Computed values

r2SCAN+D4 predicts that NbSeI [R3m, #160] has a volume of 26.8 Å³/atom. In experiments on NbSeI (F-43m), the volume is 26.11 Å³/atom (diffraction).

r2SCAN+U+rVV10 gives Cs2CoMoCl6 [P2/c, #13] a volume of 27.9 Å³/atom.

r2SCAN+rVV10 predicts that Na2AlF5 [P4/mmm, #123] has a volume of 12.9 Å³/atom.

r²SCAN gives Hf2Zr3GaAl3 [P63/mcm] a volume of 19.6 Å³/atom.